PBE+D3(BJ) run on berndtite (tin disulfide) in P-3m1 finished: G_Hill = 23.19 GPa, Hill-averaged Young's modulus = 57.18 GPa, C11 = 125.7 GPa, C12 = 32.53 GPa, C13 = 13.40 GPa
MACE-MPA-0 (machine-learned potential) run on Mg3InGaO6 in R3m finished: G_Hill = 50.47 GPa, Hill-averaged Young's modulus = 134.0 GPa, C11 = 195.8 GPa, C12 = 105.4 GPa, C13 = 88.12 GPa, C33 = 212.7 GPa
SevenNet-0 (machine-learned potential) run on NiCuAl in P3m1 finished: G_Hill = 38.47 GPa, Hill-averaged Young's modulus = 104.9 GPa, C11 = 155.5 GPa, C12 = 111.2 GPa, C13 = 98.84 GPa, C33 = 233.2 GPa
PET-OMat-S+D3(BJ) (machine-learned potential) run on CSi5N8 in I-4 finished: G_Hill = 176.9 GPa, Hill-averaged Young's modulus = 436.5 GPa, C11 = 424.7 GPa, C12 = 232.2 GPa, C13 = 177.7 GPa, C33 = 439.3 GPa
rVV10 run on GePbC2 in P-6m2 finished: G_Hill = 28.97 GPa, Hill-averaged Young's modulus = 74.12 GPa, C11 = 246.5 GPa, C12 = 118.8 GPa, C13 = 8.03 GPa, C33 = 25.88 GPa
PET-OMat-S (machine-learned potential) run on RuNiSi4 in P4/mmm finished: G_Hill = 45.24 GPa, Hill-averaged Young's modulus = 123.5 GPa, C11 = 218.4 GPa, C12 = 100.9 GPa, C13 = 131.8 GPa, C33 = 207.3 GPa
PET-OMAD-S (machine-learned potential) run on L12 Au3Ag in Pm-3m finished: G_Hill = 28.39 GPa, Hill-averaged Young's modulus = 79.97 GPa, C11 = 172.5 GPa, C12 = 131.6 GPa, C44 = 35.36 GPa, ν (Hill average) = 0.408
rigid-ion Morse (force field) run on zinc metastannate (ZnSnO3) in C2/m finished: G_Hill = 55.35 GPa, Hill-averaged Young's modulus = 147.8 GPa, ν (Hill average) = 0.335, polycrystalline P-wave velocity = 5.926 km/s, polycrystalline transverse sound velocity = 2.950 km/s, θD^el = 429.1 K
MACE-MPA-0+D3(BJ) (machine-learned potential) run on ordered W0.5Mo0.5SSe in Pm finished: G_Hill = 39.26 GPa, Hill-averaged Young's modulus = 98.05 GPa, ν (Hill average) = 0.249
SevenNet-0 (machine-learned potential) run on CaGeS2 in R-3m finished: G_Hill = 32.49 GPa, Hill-averaged Young's modulus = 83.39 GPa, C11 = 115.7 GPa, C12 = 49.62 GPa, C13 = 43.33 GPa, C33 = 83.30 GPa
DFT (PBEsol) run on chalcopyrite cadmium tin phosphide, same cell size and shape as CdSnAs2 finished: G_Hill = 27.86 GPa, Hill-averaged Young's modulus = 66.74 GPa, C11 = 62.94 GPa, C12 = 23.17 GPa, C13 = 24.13 GPa, C33 = 62.65 GPa
PET-MAD-S 1.6 (machine-learned potential) run on ordered HgS0.6Se0.4 in R3m finished: G_Hill = 13.18 GPa, Hill-averaged Young's modulus = 36.36 GPa, C11 = 68.73 GPa, C12 = 44.24 GPa, C13 = 36.65 GPa, C33 = 80.45 GPa
DFT (PBEsol) run on ordered Si0.5Sn0.5 in P6_3mc finished: G_Hill = 37.65 GPa, Hill-averaged Young's modulus = 93.87 GPa, energy relative to the P3m1 phase = 31.76 meV per atom, ν (Hill average) = 0.247, Vickers hardness predicted by an empirical model = 5.685 GPa, polycrystalline P-wave velocity = 4.973 km/s
DFT (PBEsol) run on Sc3AlO6 in R3 finished: G_Hill = 92.70 GPa, Hill-averaged Young's modulus = 239.6 GPa, C11 = 347.1 GPa, C12 = 164.6 GPa, C13 = 116.6 GPa
MACE-MPA-0 (machine-learned potential) run on orthorhombic indium monosulfide finished: G_Hill = 16.13 GPa, Hill-averaged Young's modulus = 41.00 GPa, ν (Hill average) = 0.271, polycrystalline P-wave velocity = 3.238 km/s, polycrystalline transverse sound velocity = 1.816 km/s, θD^el = 206.0 K
PET-OMat-S+D3(BJ) (machine-learned potential) run on ordered In0.5Ga0.5S in P-6m2 finished: G_Hill = 18.15 GPa, Hill-averaged Young's modulus = 45.87 GPa, C11 = 87.86 GPa, C12 = 26.69 GPa, C13 = 11.66 GPa, C33 = 41.08 GPa
PET-OMat-S (machine-learned potential) run on MnCd2Zn3O6 in P3m1 finished: G_Hill = 31.21 GPa, Hill-averaged Young's modulus = 85.29 GPa, C11 = 144.4 GPa, C12 = 81.75 GPa, C13 = 83.19 GPa, C33 = 177.6 GPa
DFT (PBEsol) run on PbSe in Fm-3m, at 4 GPa finished: G_Hill = 33.75 GPa, Hill-averaged Young's modulus = 87.37 GPa, C11 = 183.4 GPa, C12 = 14.41 GPa, C44 = 16.22 GPa, ν (Hill average) = 0.294; vs experiment: PbSe (Fm-3m) at ambient pressure: C44 15.9 GPa (300 K), Poisson's ratio 0.29 (300 K, ultrasonic pulse-echo); PbSe (cubic, Fm-3m) at ambient pressure: C11 117.8 GPa (single crystal, 298 K); PbSe (rock salt, Fm-3m) at ambient pressure: shear modulus 25.3 GPa (ultrasonic sound velocity), Young's modulus 65.2 GPa (ultrasonic sound velocity), C12 19.8 GPa (195.8 K)
PET-OMAD-S (machine-learned potential) run on InGa2P2As in I-4m2 finished: G_Hill = 34.38 GPa, Hill-averaged Young's modulus = 88.32 GPa, C11 = 122.8 GPa, C12 = 28.47 GPa, C13 = 52.98 GPa, C33 = 100.4 GPa
EAM (force field) run on CoPdPt in P3m1 finished: G_Hill = 70.16 GPa, Hill-averaged Young's modulus = 191.7 GPa, C11 = 356.4 GPa, C12 = 198.7 GPa, C13 = 171.5 GPa, C33 = 356.9 GPa
PET-OMat-S+D3(BJ) (machine-learned potential) run on ordered In0.5Ga0.5Se in P6_3mc finished: G_Hill = 15.74 GPa, Hill-averaged Young's modulus = 40.18 GPa, C11 = 72.38 GPa, C12 = 24.50 GPa, C13 = 11.82 GPa, C33 = 42.21 GPa
SevenNet-l3i5 (machine-learned potential) run on RuAl5Cu in P-6m2 finished: G_Hill = 32.29 GPa, Hill-averaged Young's modulus = 88.86 GPa, C11 = 161.0 GPa, C12 = 89.96 GPa, C13 = 101.2 GPa, C33 = 169.5 GPa
SevenNet-0 (machine-learned potential) run on Sc3C2I in P-3m1 finished: G_Hill = 56.95 GPa, Hill-averaged Young's modulus = 144.3 GPa, C11 = 210.5 GPa, C12 = 75.82 GPa, C13 = 45.07 GPa, C33 = 182.0 GPa
PET-OMAD-S (machine-learned potential) run on Ge5Si7 in P3m1 finished: G_Hill = 45.98 GPa, Hill-averaged Young's modulus = 115.3 GPa, C11 = 143.4 GPa, C12 = 51.82 GPa, C13 = 36.60 GPa, C33 = 166.4 GPa